Computed values

compound	symmetry	method	remark	hole conductivity effective mass (directional harmonic mean) [m0]	observed
hexagonal tungsten disulfide	P-6m2, hexagonal	GFN1-xTB (tight binding)	doubtful: it relaxed to a cell whose proportions differ from the given one's by over 8%	0.700	WS2 (single layer, P63/mmc): hole mass 0.39 m_e (monolayer, film, 300 K, parabolic fit of ARPES bands)